Simulation summary

optB86b-vdW gives monoclinic Pt3 Se4 Te2 in C2/m a formation energy of -0.36 eV per atom.
r²SCAN+rVV10 gives hexagonal Ca2 Eu1 P3 Pt3 in P-62m a shear modulus of 42 GPa and a Young's modulus of 111 GPa.
r²SCAN gives trigonal Mn1 O6 Ra2 Re1 in P-3m1 a formation energy of -2.36 eV per atom.
HSE predicts that monoclinic Mg2 S5 Zn3 in C2 has a calculated band gap of 3.81 eV.
the Bethe-Salpeter equation (on r²SCAN's bands, from HSE06's gap) predicts that orthorhombic Cd1 K4 S4 Zn1 in I222 (gap: HSE06) has a photon energy of the first bright exciton (counted from HSE06's gap) of 3.16 eV.
r²SCAN predicts that hexagonal As2 K1 Sn2 in P63/mmc has a density of 4.52 g/cm³, a cohesive energy of 2.92 eV/atom and a states at Fermi level of 0.288 per eV per atom.
r²SCAN gives NiCo2O6 in P-31m a net magnetic moment of 0.00 μB per atom.
r²SCAN predicts that tetragonal Ni1 Rh1 Sc1 Si3 in I4/mmm has a density of 5.42 g/cm³, an energy above competing phases of 11 meV/atom, a cohesive energy of 5.48 eV/atom and a states at Fermi level of 0.34 per eV per atom.
r²SCAN predicts that cubic Ir6 Ta1 Zr1 in Fm-3m has a volume of 15.1 Å³ per atom.
In the lab, Mn1 O1 (manganosite, cubic, Fm-3m) shows a density of 5.37 g/cm³. r²SCAN+U gives rhombohedral Mn1 O1 in R3m a density of 4.57 g/cm³.
GGA-PBE predicts that tetragonal Fe1 Li1 O2 in I-42d has a volume of 11.1 Å³ per atom.
r²SCAN+D4 predicts that triclinic Hg5 I2 O2 in P-1 has a density of 9.11 g/cm³ and an energy above competing phases of 49 meV/atom.
r²SCAN predicts that tetragonal O6 Pb1 Re2 in P4/mmm has a formation energy of -1.57 eV per atom.
Experiment gives Cu1 K1 La2 S6 (C2/c) a band gap of 2.4 eV (powder, 295 K, diffuse reflectance). HSE predicts that monoclinic Cu1 K1 La2 S6 in C2/c has a calculated band gap of 2.35 eV.
r²SCAN+rVV10 predicts that rhombohedral Ge1 O6 Pb2 Si1 in R3 has a bulk modulus of 49 GPa.
In the lab, GaP (F-43m) shows an electronic permittivity of 9.1 (optical dielectric constant). HSE06, on the structure from r²SCAN gives zinc-blende GaP in F-43m an electronic permittivity in HSE06 of 8.88.
DD-r²SCANH with spin-orbit coupling gives cubic Ba2 Hf1 O6 Pb1 in Fm-3m a calculated band gap of 4.78 eV.
r²SCAN gives rhombohedral Fe3 Mo1 O6 in R3 a formation energy of -1.71 eV per atom.
r²SCAN predicts that rhombohedral F3 Mo1 in R-3c has a weak magnetisation μ0M of 33.3 mT.
HSE gives Tl2SrTa2O7 in C2/m a calculated band gap of 2.66 eV.
PBEsol+DMFT at 600 K gives orthorhombic As2 Cl1 Co4 K2 in Cmmm (double counting: following, kelvin: 600) a magnetic ions' share of the states at the poorer edge of the gap by DMFT, taken as 0 if there is no gap or a wide band sets it of 0.0 %.
r²SCAN predicts that orthorhombic B4 U1 V1 in Pbam (no spin) has a volume of 9.9 Å³ per atom.
AFQMC on cohesion (against r²SCAN) predicts that ilmenite-type MgGeO3 in R-3 has a correction by AFQMC to the cohesive energy of 0.01 eV per atom.
r²SCAN+U gives NiRuF6 in R-3 a lead of parallel spins with both orders on one structure of -14.2 meV per magnetic atom, a change of the lead of parallel spins for each 1% more volume of 1.06 meV per magnetic atom, a size of the moments with parallel spins over that in the opposed order of 1.02, an excess volume of parallel spins over the opposed order of 0.92 %, a share of the antiparallel order's lead that 1% more volume takes away of 7.5 % and a lead of the antiparallel order, with both orders on one structure of 14 meV per magnetic atom.